DFT results

gallium(II) sulfide (GaS), nanosheet, -0.8% uniaxial strain in its plane, at right angles to a shortest lattice vector by DFT-PBE => average nearest-neighbour interatomic distance 2.351 Å, distance between the outermost atomic planes 4.654 Å, d<sub>min</sub>(S–first shell) 2.351 Å, maximum first-shell bond length around sulfur 2.357 Å, lateral strain ε<sub>lat</sub> (in-plane) 0.197 %
trigonal EuZn<sub>2</sub>As<sub>2</sub> (space group P-3m1) by DFT-PBE => maximum local spin moment 6.578 Bohr magnetons; vs observed: ordered moment 7.33 μB (single crystal, for Eu, 4 K, single-crystal neutron diffraction)